First-principles data

HfRb₂FBr₅ (I4mm, tetragonal) / DFT (r2SCAN) (remark: without LO-TO splitting) / maximum zone-center phonon frequency (no LO-TO splitting) 567 cm-1
Al₃NPAs (P3m1, trigonal) / DFT (r2SCAN) (remark: without LO-TO splitting) / maximum zone-center phonon frequency (no LO-TO splitting) 714 cm-1
ZrTeS₄ (C2/m, monoclinic) / r²SCAN+D3(BJ) (remark: without LO-TO splitting) / maximum zone-center phonon frequency (no LO-TO splitting) 319 cm-1
LaKS₂ (R3̄m, rhombohedral), +3% uniaxial strain along [1-100], other dimensions held / PBEsol+D3 (remark: without LO-TO splitting) / maximum zone-center phonon frequency (no LO-TO splitting) 235 cm-1
TiZn5 (Cmmm), on the lattice of HfZn5 / DFT-PBEsol (remark: without LO-TO splitting) / maximum zone-center phonon frequency (no LO-TO splitting) 242 cm-1
CdMgSeTe (I212121) / PET-MAD-S 1.6+D3(BJ) (machine-learned potential) (remark: without LO-TO splitting) / maximum zone-center phonon frequency (no LO-TO splitting) 283 cm-1
Pd₅Mo (Cmmm, orthorhombic) / DFT-PBEsol (remark: without LO-TO splitting) / maximum zone-center phonon frequency (no LO-TO splitting) 225 cm-1
K2HfCl2I4 (C2/m) / SevenNet-0 (machine-learned potential) (remark: without LO-TO splitting) / maximum zone-center phonon frequency (no LO-TO splitting) 283 cm-1
CsCl-type FeSi, +1% biaxial strain in the (110) plane / DFT (r2SCAN) (remark: without LO-TO splitting) / maximum zone-center phonon frequency (no LO-TO splitting) 349 cm-1; vs observed: unstrained FeSi (cubic B20, P213): highest zone-centre phonon 454 cm⁻¹ (single crystal, 4 K, far-infrared reflectivity)
HfCo2Au (P4/mmm) / PET-OMat-S (machine-learned potential) (remark: without LO-TO splitting) / maximum zone-center phonon frequency (no LO-TO splitting) 235 cm-1
TlNiCoMn (F4̄3m, cubic), on the lattice of MnCoNiSn / hybrid DFT (HSE06) (remark: without LO-TO splitting) / maximum zone-center phonon frequency (no LO-TO splitting) 230 cm-1
NiCo₂W (I4/mmm, tetragonal) / EAM (force field) (remark: doubtful: it relaxed to a cell whose proportions differ from the given one's by over 8%; without LO-TO splitting) / maximum zone-center phonon frequency (no LO-TO splitting) 289 cm-1